Computed values

Within HSE06, Er₂GeO₅ (C2/c) (remark: 4f levels left out) is found to have a computed direct band gap of 5.72 eV. Within HSE06, RbYTe2 (P63/mmc) is found to have a computed direct band gap of 2.92 eV and a computed band gap in the presence of spin-orbit coupling of 1.72 eV. Al₂CuAgTe₄ (I4̄) was studied in HSE06, where its computed direct band gap equals 2.08 eV and its computed band gap in the presence of spin-orbit coupling equals 1.86 eV. Within HSE06, Bi₃SbTe₆ (R3m) is found to have a computed direct band gap of 0.92 eV and a computed band gap in the presence of spin-orbit coupling of 0.00 eV. Within HSE06, GaCd₂PN₄ (I4̄) is found to have a computed direct band gap of 3.23 eV, a density of 6.50 g/cc and a signed distance to the hull of all other phases (positive above) of 64 meV per atom. ZnAg₂SiSe₄ (Pmn2₁) was studied in HSE06, where its computed direct band gap equals 1.58 eV, its computed band gap in the presence of spin-orbit coupling equals 1.54 eV, its density equals 5.31 g/cc and its signed distance to the hull of all other phases (positive above) equals 10 meV per atom. Bi₅AgS₈ (F4̄3m) was studied in HSE06, where its computed direct band gap equals 2.22 eV and its computed band gap in the presence of spin-orbit coupling equals 1.48 eV. Within HSE06, FeSbSe (P2₁/c) is found to have a computed direct band gap of 1.43 eV and a computed band gap in the presence of spin-orbit coupling of 1.15 eV. Ga₂BaAs₂ (P2₁/c) was studied in HSE06, where its computed direct band gap equals 1.83 eV, its computed band gap in the presence of spin-orbit coupling equals 1.70 eV, its density equals 5.44 g/cc and its signed distance to the hull of all other phases (positive above) equals -24 meV per atom. In the lab, Ga2BaAs2 (phase not stated) shows a density of 5.53 g/cm³ (200 K, calculated from X-ray cell). Within HSE06, Ag2BeSiTe4 (I-4) is found to have a computed direct band gap of 1.90 eV, a computed band gap in the presence of spin-orbit coupling of 1.58 eV, a density of 5.65 g/cc and a signed distance to the hull of all other phases (positive above) of -9 meV per atom. pyrochlore yttrium dititanate was studied in HSE06, where its computed direct band gap equals 4.56 eV, its computed band gap in the presence of spin-orbit coupling equals 4.54 eV, its density equals 5.02 g/cc and its signed distance to the hull of all other phases (positive above) equals -5 meV per atom. When Y2Ti2O7 (Fd-3m) is measured, the density is 5030 kg/m³. NiTaNa₂Se₄ (C2/c) was studied in HSE06, where its computed direct band gap equals 2.45 eV and its computed band gap in the presence of spin-orbit coupling equals 2.45 eV. Within HSE06+D3, molybdenum sulfide selenide (P3̄m1) is found to have a computed direct band gap of 2.17 eV, a computed band gap in the presence of spin-orbit coupling of 1.01 eV, a density of 6.41 g/cc and a signed distance to the hull of all other phases (positive above) of 20 meV per atom. As measured, MoSeS (Janus 1H monolayer, P3m1) has an optical gap of 1.75 eV (monolayer, 77 K, photoluminescence). Within HSE06, cubic cesium silver antimony chloride is found to have a computed direct band gap of 3.26 eV and a computed band gap in the presence of spin-orbit coupling of 2.10 eV. Within HSE06, copper indium telluride (I4̄2d) is found to have a computed direct band gap of 0.97 eV and a computed band gap in the presence of spin-orbit coupling of 0.72 eV. In experiments on it, the band gap is 0.95 eV (chalcopyrite, 298 K). Ba₅Si₂N₆ (P2₁2₁2₁) was studied in HSE06, where its computed direct band gap equals 2.51 eV and its computed band gap in the presence of spin-orbit coupling equals 2.47 eV. Bi₇Cs₃Se₁₂ (Cm) was studied in HSE06, where its computed direct band gap equals 1.14 eV and its computed band gap in the presence of spin-orbit coupling equals 0.53 eV. chalcopyrite BeGeP₂ was studied in HSE06, where its computed direct band gap equals 1.90 eV, its computed band gap in the presence of spin-orbit coupling equals 1.56 eV, its density equals 3.43 g/cc and its signed distance to the hull of all other phases (positive above) equals -39 meV per atom. Within HSE06, SnSrTeO₆ (P312) is found to have a computed direct band gap of 4.72 eV. Al2SbP (P-4m2) was studied in HSE06, where its computed direct band gap equals 1.24 eV, its computed band gap in the presence of spin-orbit coupling equals 1.07 eV, its density equals 3.49 g/cc and its signed distance to the hull of all other phases (positive above) equals 77 meV per atom. Within HSE06+D3, Ga₃CuAs₂Te₂ (Fmm2) is found to have a computed direct band gap of 1.21 eV, a computed band gap in the presence of spin-orbit coupling of 1.01 eV, a density of 5.82 g/cc and a signed distance to the hull of all other phases (positive above) of 59 meV per atom. ZnDyCsSe₃ (Cmcm) was studied in HSE06 (remark: 4f levels left out), where its computed direct band gap equals 3.09 eV and its computed band gap in the presence of spin-orbit coupling equals 2.91 eV. Within HSE06, cobalt hexafluorozirconate (R3̄) is found to have a computed direct band gap of 5.16 eV and a computed band gap in the presence of spin-orbit coupling of 5.11 eV. Within HSE06, germanium monoxide (P2₁2₁2₁) is found to have a computed direct band gap of 1.67 eV and a computed band gap in the presence of spin-orbit coupling of 1.63 eV.